First-principles data

Formula & Space group & Case & Method & Remark & Result & experiment \\
\hline
Bi₆Te₅Se & P3m1, No. 156 & -3% (0001) biaxial strain & GFN1-xTB (tight binding) & - & volume per atom 29.6 A^3/atom & - \\
NbMnCoAl & F-43m & - & rSCAN & doubtful & hole effective mass (harmonic mean over directions) 0.330 m₀ & - \\
WNbS₂Te₂ & P3m1, No. 156 & - & LDA & - & total DOS at the Fermi energy 0.849 states/eV per atom & - \\
CdHgS₂ & P3m1, No. 156 & +1% [0001] uniaxial strain & PBE & - & computed direct band gap 0.357 eV & - \\
rocksalt indium nitride & Fm3̄m, No. 225 & fixed HfN cell & PBEsol & - & computed direct band gap 1.915 eV & unstrained InN (P63mc): band gap 0.67 eV \\
GeSb₂Se₂Te₂ & R3m, No. 160 & +2% [112̄0] uniaxial strain & rev-vdW-DF2 & - & volume per atom 28.7 A^3/atom & - \\
Mo₆C₅ & C2/m, No. 12 & -0.8% (001) biaxial strain & PET-MAD-S 1.6 (machine-learned potential) & - & E(ε) − E(0) 1.737 meV atom⁻¹; mean in-plane normal stress in the tension-positive convention -3.061 GPa & - \\
ZrVN₂ & R3̄m, No. 166 & - & PBEsol & - & ΔHf -1.52 eV/atom & - \\
InAlPSb & P3m1, No. 156 & - & rev-vdW-DF2 & - & average DOS within approximately ±0.2 eV of the Fermi level 0.103 states/eV per atom & - \\
CdPbSeTe & Pmm2 & - & PW91 & - & ΔHf -0.39 eV/atom & - \\
B2 NiMn & Pm-3m & - & PBEsol & - & volume per atom 11.8 A^3/atom & volume 13.23 Å³/atom (diffraction) \\
AgZn₂GaO₄ & P2/m, No. 10 & P = 2 GPa & HSE06@PBE & - & computed E_gap 1.98 eV & - \\
orthorhombic dimolybdenum carbide & - & -3% [100] uniaxial strain & PBE & - & maximum first-shell Mo–neighbour separation r_max 2.126 angstrom; average lateral strain 1.030 % & - \\
half-Heusler IrMnSb & F-43m & -1.2% uniaxial strain along [001] & PBEsol & - & average DOS within approximately ±0.2 eV of the Fermi level 0.428 states/eV per atom; average band velocity magnitude at EF 4.287 10⁵ m/s; spin polarization near EF 67.75 %; maximum site-projected spin moment 3.197 Bohr magnetons; E(ε) − E(0) 0.929 meV atom⁻¹; uniaxial stress (tension positive) -1.329 GPa & - \\
dicobalt silicide & P6₃/mmc, No. 194 & P = 6 GPa & vdW-DF-cx & - & average DOS within approximately ±0.2 eV of the Fermi level 0.859 states/eV per atom & - \\
In₂AlP₃ & P3m1, No. 156 & - & SevenNet-l3i5+D3(BJ) (machine-learned potential) & - & stiffness matrix element C44 29.27 GPa; VRH Poisson's ratio 0.272; estimated Vickers hardness (empirical correlation) 5.083 GPa; longitudinal sound velocity vl (polycrystalline) 5.121 km s⁻¹; transverse acoustic velocity vT in polycrystalline form 2.867 km s⁻¹; Debye temperature from elastic constants 331.1 K & - \\
SnSb & F-43m & - & r²SCAN & - & average DOS within approximately ±0.2 eV of the Fermi level 0.993 states/eV per atom; average band velocity magnitude at EF 4.610 10⁵ m/s & - \\
Sc₄AlGaN₆ & C2/m, No. 12 & - & PET-OMat-S (machine-learned potential) & - & volume per atom 10.8 A^3/atom & - \\
GeTiO₃ & Amm2, No. 38 & - & PBEsol & - & hole effective mass (harmonic mean over directions) 0.751 m₀ & - \\
WMoB4 & P63mc & - & PBEsol & - & computed E_gap 0.00 eV & - \\
Mn3Fe4Co & C2/m & +1% uniaxial strain along [100] & MEAM (force field) & - & E(ε) − E(0) 0.654 meV atom⁻¹; uniaxial stress (tension positive) 1.790 GPa & - \\
Ca2Mn2N & P4/mmm & +0.5% biaxial strain in the (001) plane & PBE & - & cell parameter a 5.086 angstrom; c-axis length 3.738 angstrom; density 3.505 g/cc; average nearest-neighbor distance ⟨dNN⟩ 2.396 angstrom; minimum first-shell coordination distance d_min of Mn 1.869 angstrom; maximum first-shell Mn–neighbour separation r_max 3.156 angstrom & - \\
Ge₃Si & C2/m, No. 12 & - & HSE06 & - & computed E_gap 0.48 eV & - \\
CsCu₂Br₃ & Cmcm, No. 63 & +1% [010] uniaxial strain & PBEsol & - & volume per atom 28.2 A^3/atom & unstrained CsCu2Br3 (Cmcm): volume 29.52 Å³/atom (diffraction) \\